At the r2SCAN+U level, monoclinic Mn5O8 (space group C2/m, monoclinic) shows a saturation magnetization of 0.00 T and a magnetic energy difference ΔE = E_other − EFM (lowest-energy other order) of -1 meV per magnetic atom. Experimentally, MnRh2Sn (Fm-3m) has a saturation moment per atom of 0.775 μB (L21, spontaneous magnetisation at 4.2 or 5 K). According to r2SCAN, full-Heusler MnRh2Sn has a saturation magnetization of 0.96 T, a spin polarization ratio at the Fermi energy (absolute value) of 64 % and a magnetic energy difference ΔE = E_other − EFM (lowest-energy other order) of 60 meV per magnetic atom. At the r2SCAN level, double perovskite Ca2FeO6Os shows a saturation magnetization of 0.21 T. At the r2SCAN level, orthorhombic Al6Fe6Sc (space group Immm, orthorhombic) shows a saturation magnetization of 0.76 T, a spin polarization ratio at the Fermi energy (absolute value) of 1 % and a magnetic energy difference ΔE = E_other − EFM (lowest-energy other order) of 5 meV per magnetic atom. According to r2SCAN, TaVO4 (space group I41md) has a saturation magnetization of 0.35 T and a magnetic energy difference ΔE = E_other − EFM (lowest-energy other order) of 9.5 meV per magnetic atom. According to r2SCAN+U, Gd2Ni2O5 (space group Ima2) has a saturation magnetization of 0.00 T and a magnetic energy difference ΔE = E_other − EFM (lowest-energy other order) of -31 meV per magnetic atom. According to r2SCAN, orthorhombic CoDySi (space group Pnma, orthorhombic) (remark: 4f moments left out) has a saturation magnetization of 0.00 T, a spin polarization ratio at the Fermi energy (absolute value) of 0.00 % and a magnetic energy difference ΔE = E_other − EFM (lowest-energy other order) of -31 meV per magnetic atom. At the r2SCAN+U level, alpha-iron orthosilicate shows a saturation magnetization of 0.00 T and a magnetic energy difference ΔE = E_other − EFM (lowest-energy other order) of -15 meV per magnetic atom. When GdPd3 (Pm-3m) is measured, the saturation moment per atom is 1.75 μB (cubic AuCu3 type, 1.8 K, isothermal magnetisation). According to r2SCAN, cubic GdPd3 (space group Pm-3m, cubic) (remark: the magnetic order is undecided) has a saturation magnetization of 1.19 T, a spin polarization ratio at the Fermi energy (absolute value) of 3 % and a magnetic energy difference ΔE = E_other − EFM (lowest-energy other order) of -1 meV per magnetic atom.